We ran PET-MAD-S 1.6 (machine-learned potential) on CaSiO₃ (Cmcm) and found that its volume is 9.4 Å³/atom. When CaSiO3 (P-1) is measured, the volume is 13.36 Å³/atom (diffraction).
When Zr₃Se₂ (I4/mmm) is calculated with rVV10, the energy of formation is -1.01 eV/atom.
We ran r2SCAN on Cd₄ZnS₂Te₃ (R3m) and found that its lowest optical phonon at the zone centre (negative if imaginary) is 22.27 cm⁻¹, its mean lattice thermal conductivity at 300 K is 3.324 W/(m K), its lattice thermal conductivity across the c axis at 300 K is 3.838 W/(m K) and its mean lattice thermal conductivity at 300 K with a single isotope of each element is 3.374 W/(m K).
When SbNO (Cc) is calculated with PET-OMat-S (machine-learned potential), the lowest optical phonon at the zone centre (negative if imaginary) is 142.2 cm⁻¹.
When ZnV₄C₂Sb (P-6m2) is calculated with r2SCAN, the volume is 12.7 Å³/atom.
When TlY₂CsSe₄ (P-6m2) is calculated with PBEsol (remark: without LO-TO splitting), the top optical phonon is 224 cm-1.
We ran rev-vdW-DF2+U on Ta₂ZnN₄ (Fd-3m) and found that its volume is 11.9 Å³/atom.
When Rb₂Ca₂SbBi (P4mm) is calculated with SevenNet-0 (machine-learned potential) (remark: doubtful: it relaxed to a cell whose proportions differ from the given one's by over 8%), the lowest optical phonon at the zone centre (negative if imaginary) is 43.93 cm⁻¹.
We ran r2SCAN+rVV10 on Bi₂S₃ (C2/m) and found that its density is 6.524 g/cm³, its mean distance to the nearest neighbour is 2.775 Å, its lattice constant a is 6.957 Å, its lattice constant b is 4.016 Å, its lattice constant c is 9.650 Å and its β of the conventional cell is 103.9 °. As measured, Bi2S3 (bismuthinite, Pnma) has a density of 6.78 g/cm³ (natural mineral).
We ran r2SCAN on HfZrO4 (P-4m2) (+3% shear strain between [001] and [110]) and found that its lowest optical phonon at the zone centre (negative if imaginary) is 86.90 cm⁻¹, its mean lattice thermal conductivity at 300 K is 3.489 W/(m K), its lattice thermal conductivity across the c axis at 300 K is 3.762 W/(m K), its lattice thermal conductivity along the c axis at 300 K is 2.943 W/(m K) and its mean lattice thermal conductivity at 300 K with a single isotope of each element is 3.493 W/(m K).
We ran HSE06 on Co2GaAl (P4/mmm) and found that its energy of formation is -0.29 eV/atom.
When Nb₂TaC₂ (R-3m) is calculated with r2SCAN, the calculated band gap is 0.00 eV.